DFT results

formula & space group & theory & result & measured \\
\hline
tetragonal CsB3O5 & P41212, No. 92 & r2SCAN & volume 15.7 Å³ per atom & CsB3O5 (P212121): volume 13.35 Å³/atom (diffraction) \\
hexagonal AcH3 & P63/m, No. 176 & time-dependent LDA & energy of the dominant peak in the electron energy-loss spectrum from time-dependent DFT 13.1 eV & - \\
monoclinic KNaMo2O7 & P21, No. 4 & r²SCAN+rVV10 & formation energy -2.22 eV atom⁻¹ & - \\
NaLi3N & P3m1 & r²SCAN+rVV10 & calculated band gap 0.00 eV & - \\